## AuPdTi (space group I4mm), -1% uniaxial strain along [110]
SevenNet-l3i5 (machine-learned potential) results
mean atomic volume: 16.4 Å^3/atom

## cubic GeTe (space group Fm-3m), at 4 GPa
PET-OMat-S (machine-learned potential) results
mean atomic volume: 25.1 Å^3/atom
measured: GeTe (Fm-3m) at ambient pressure: volume 26.81 Å³/atom (diffraction)

## MgS<sub>5</sub>Se<sub>3</sub>Zn<sub>7</sub> (space group P3m1)
DFT-PBEsol results
mean atomic volume: 20.8 Å^3/atom

## 3R-niobium(IV) sulfide, +2% uniaxial strain along [11-20]
r2SCAN+D3(BJ) results
mean atomic volume: 19.6 Å^3/atom

## HgPb<sub>2</sub>S<sub>5</sub>Sn<sub>2</sub> (space group R3m)
DFT-r2SCAN results
mean atomic volume: 24.6 Å^3/atom

## CGe<sub>10</sub>SiSn<sub>4</sub> (space group P1)
DFT-r2SCAN results
mean atomic volume: 23.8 Å^3/atom

## spinel nickel orthogermanate, +3% uniaxial strain along [110]
DFT-HSE06 results
mean atomic volume: 10.1 Å^3/atom

## AsKRb<sub>2</sub> (space group P6<sub>3</sub>/mmc), +0.5% biaxial strain in the (0001) plane
DFT-r2SCAN results
mean atomic volume: 41.0 Å^3/atom

## PdAl (space group P213)
EAM (force field) results
mean atomic volume: 16.1 Å^3/atom

## Au<sub>2</sub>Cu<sub>3</sub>In<sub>2</sub>Ni (space group Amm2)
DFT-PBEsol results
mean atomic volume: 15.0 Å^3/atom

## ZrNbO4 (space group I-4m2)
DFT-PBEsol results
mean atomic volume: 13.6 Å^3/atom

## Hf4MgN2Te (space group P-6m2)
MS0 results
mean atomic volume: 16.8 Å^3/atom

## Os2BC (space group P-6m2)
SevenNet-l3i5 (machine-learned potential) results
mean atomic volume: 10.4 Å^3/atom

## AlCu<sub>2</sub>Fe<sub>4</sub>Hf<sub>4</sub>In<sub>3</sub>Rh<sub>2</sub> (space group Fmm2), +0.5% biaxial strain in the (001) plane
DFT-r2SCAN results
remark: doubtful
mean atomic volume: 15.9 Å^3/atom

## MgMnSi (space group P4/nmm), -1.2% uniaxial strain along [001]
DFT-PBEsol results
mean atomic volume: 15.0 Å^3/atom

## Ag<sub>10</sub>AuPt (space group Cm), +0.8% uniaxial strain along [010]
EAM (force field) results
mean atomic volume: 16.8 Å^3/atom

## zirconium oxide (space group P3<sub>1</sub>21)
AM05+U results
mean atomic volume: 25.2 Å^3/atom
measured: ZrO2 (P21/c): volume 11.73 Å³/atom (298 K, diffraction)

## Pb<sub>4</sub>STe<sub>3</sub> (space group P4/mmm), +2% uniaxial strain along [001]
optPBE-vdW results
mean atomic volume: 34.6 Å^3/atom

## Au<sub>8</sub>Mg<sub>3</sub> (space group C2/m)
DFT-r2SCAN results
mean atomic volume: 17.3 Å^3/atom

## ruthenium diselenide (space group P4<sub>2</sub>/mnm)
DFT-HSE06 results
mean atomic volume: 19.8 Å^3/atom
measured: RuSe2 (Pa-3): volume 17.42 Å³/atom (diffraction)

## Fe<sub>5</sub>Ga<sub>4</sub>Si (space group P4/mmm)
DFT-PBEsol results
mean atomic volume: 11.3 Å^3/atom

## Mn3P (space group Cmcm), -1.6% uniaxial strain along [010]
MACE-MPA-0 (machine-learned potential) results
mean atomic volume: 11.5 Å^3/atom
measured: unstrained Mn3P (I-4): volume 12.13 Å³/atom (diffraction)

## I<sub>4</sub>KSb (space group C2/m), -0.75% biaxial strain in the (100) plane
HSE06+D3 results
mean atomic volume: 43.9 Å^3/atom

## GeSe3 (space group P21/m), -1.6% biaxial strain in the (001) plane
r2SCAN+rVV10 results
mean atomic volume: 24.2 Å^3/atom